Computed values

Crystal, Symmetry, System, observed, Method, Remark, Result
hexagonal Pd2 Si1, #194, at a pressure of 15 GPa, Pd2 Si1 (P-62m) at ambient pressure: volume = 13.94 Å³/atom (diffraction), DFT-r2SCAN, -, volume 13.2 Å³/atom
orthorhombic ordered MgHfSb0.5As0.5, #63, +1% (001) biaxial strain, -, DFT-HSE06, -, volume 22.0 Å³/atom
monoclinic Mo1 Se1 Te1, #6, -, -, DFT (LDA), doubtful: it includes the strain energy of another functional's geometry, formation energy -0.41 eV/atom
rhombohedral Bi2 Pb1 S4, #166, -1% (0001) biaxial strain, -, GW (G₀W₀@r2SCAN), -, calculated band gap 1.27 eV
monoclinic Pb7 S6 Se2 Sn1, #12, -0.5% (100) biaxial strain, -, GW (G₀W₀@r2SCAN), -, calculated smallest direct gap 0.493 eV
VNi6Si, P4/mmm, -1.6% uniaxial strain along [100], -, DFT-PBEsol, -, "density of states within about 0.2 eV of the Fermi level 0.765 states/eV per atom; energy relative to the unstrained cell 1.763 meV/atom; uniaxial stress, positive in tension -3.215 GPa"
Ag, -, -, "shear modulus = 27 GPa (isotropic), Young's modulus = 83 GPa (fcc), C11 = 120 GPa (fcc, single crystal, 298 K), C12 = 93.4 GPa (fcc, 298 K), C44 = 46.5 GPa (single crystal, 300 K), Poisson's ratio = 0.38 (bulk)", PET-OMat-S (machine-learned potential), -, shear modulus (Hill average) 21.85 GPa; Young's modulus (Hill average) 60.51 GPa; elastic constant C11 102.4 GPa; elastic constant C12 79.86 GPa; elastic constant C44 33.95 GPa; Poisson's ratio (Hill average) 0.385
Li2CaAg2As2, R-3m, +0.75% uniaxial strain along [0001], -, DFT-r2SCAN, -, "density of states within about 0.2 eV of the Fermi level 0.075 states/eV per atom; energy relative to the unstrained cell 0.194 meV/atom; uniaxial stress, positive in tension 0.593 GPa"
orthorhombic Hg1 Mg2 Te3, #44, -, -, AM05, -, formation energy -0.59 eV/atom
tetragonal Au2 Sc3 Zr1, #123, -, -, DFT-r2SCAN, -, formation energy -0.59 eV/atom
K2BaMnV2O8, P-3m1, +1% biaxial strain in the (11-20) plane, -, HSE12, -, largest spin moment on one atom 4.579 μB
cubic F3 Tl1 Yb1, #221, cell parameters taken from CsYbF3, -, HLE17, 4f levels left out, median energy of the optical transitions 9.599 eV
GdMn2Si2, I4/mmm, +1.6% biaxial strain in the (001) plane, "unstrained GdMn2Si2 (tetragonal ThCr2Si2-type, I4/mmm): saturation moment per atom = 0.9 μB (5 K, vibrating sample magnetometry)", optPBE-vdW, -, net magnetic moment 2.10 μB/atom
orthorhombic Ag1 Al3 Cu1, #44, -, -, WC, -, density of states within about 0.2 eV of the Fermi level 0.339 states/eV per atom
monoclinic Co4 Rh3 Ru1, #8, -, -, PBEsol+DMFT, -, largest lasting moment of a d shell in the paramagnet 0.752 μB; largest instantaneous moment of a d shell 1.670 μB; mass enhancement of the quasiparticles 1.776
trigonal Ge3 S4 Te2, #156, -, -, rev-vdW-DF2, -, volume 22.2 Å³/atom
TiNi2Pt, P4/mmm, "+3% biaxial strain in the (001) plane, other dimensions held", -, EAM (force field), doubtful: it relaxed to a cell whose proportions differ from the given one's by over 8%, "energy relative to the unstrained cell 24.08 meV/atom; mean in-plane stress, positive in tension 9.100 GPa"
trigonal In2 Rh2 Sn1, #164, -, -, DFT-PBEsol, -, lowest optical phonon at the zone centre (negative if imaginary) 109.9 cm⁻¹
hawleyite (CdS), -, uniaxially strained by +3% along [110], unstrained CdS (phase not stated): hole mass = 0.8 m_e (weighted average), DFT (LDA), -, "hole mass (harmonic mean over directions) 0.254 m_e; energy relative to the unstrained cell 3.441 meV/atom; uniaxial stress, positive in tension 1.554 GPa"
Co3Al2Se6, R3, spins parallel, -, DFT-PBEsol, -, density of states within about 0.4 eV of the Fermi level 0.717 states/eV per atom; spin polarisation near the Fermi level -16.61 %; largest spin moment on one atom 1.259 μB
tetragonal Ge3 In1 Ir4 Mg2, #115, -, -, PET-OMat-S (machine-learned potential), -, bulk modulus 133 GPa
trigonal Al5 As1 In1 Sb5, #156, -, -, revPBE0, -, calculated smallest direct gap 1.256 eV
tetragonal Hf4 Mg1 N5, #87, -, -, MACE-MPA-0 (machine-learned potential), -, volume 11.4 Å³/atom
Ca6Cd2N, Fm-3m, -, -, DFT-HSE06, -, formation energy -0.41 eV/atom
orthorhombic Co5 Ga6 V1, #71, +3% (010) biaxial strain, -, DFT-PBEsol, -, lattice constant a 4.155 Å; lattice constant b 5.631 Å; lattice constant c 12.47 Å; density 8.694 g/cm³; mean distance to the nearest neighbour 2.477 Å; shortest distance from V to its first shell of neighbours 2.550 Å
gamma′-TiCo3, -, -1.5% (110) biaxial strain, -, WC, -, density of states within about 0.2 eV of the Fermi level 1.365 states/eV per atom; mean Fermi velocity 2.359 10⁵ m/s; largest spin moment on one atom 0.000 μB
CaIrGaSn, Cmc21, at 2 GPa, -, HSE12s+SOC, -, calculated band gap 0.00 eV
cubic C1 Te2, #205, -, -, MGGAC, doubtful: the result may have an error that comes from the set-up or the analysis, mean electron effective mass 1.93 m_e
orthorhombic In1 N3 W1, #26, -, -, HSE06+BSE, -, median energy of the optical transitions 4.576 eV
orthorhombic Ga4 Nb3, #71, -, -, DFT-r2SCAN, -, density 8.085 g/cm³; mean distance to the nearest neighbour 2.511 Å; lattice constant a 3.435 Å; lattice constant b 3.887 Å; lattice constant c 17.16 Å; mean distance from the Ga site to its first shell of neighbours 2.384 Å
CH7P7O4, Pc, at 3 GPa, -, HSEsol, doubtful, hole mass (harmonic mean over directions) 1.128 m_e
rhombohedral Cu1 O6 Si2 Zn1, #146, -, -, MACE-MPA-0 (machine-learned potential), -, lowest optical phonon at the zone centre (negative if imaginary) 113.3 cm⁻¹